{"compound": "HgCN2", "space_group": "R-3m", "method": "WC", "mean atomic volume [Å^3/atom]": 14, "expt.": "HgCN2 (P21/c): volume = 15.25 Å³/atom (diffraction)"}
{"compound": "PbSi4O9", "space_group": "C2", "method": "PBEsol", "B_0 [GPa]": 142}